HSEsol+SOC run on TiMoRuPt (Ama2) finished: calculated E_gap = 0.00 eV
PBEsol run on ordered Cd0.8Hg0.2Se (I-4m2) (remark: without LO-TO splitting) finished: highest-frequency Γ mode without LO–TO splitting = 193 cm^-1
HSE06 run on Cu2AsTe (P-6m2) (remark: without LO-TO splitting) finished: highest-frequency Γ mode without LO–TO splitting = 210 cm^-1
r2SCAN+D3(BJ)-ATM run on alpha-cristobalite GeO2 (remark: without LO-TO splitting) finished: highest-frequency Γ mode without LO–TO splitting = 944 cm^-1 [experiment: GeO2 (rutile-type, P42/mnm): highest zone-centre phonon 873 cm⁻¹ (300 K, micro-Raman spectroscopy)]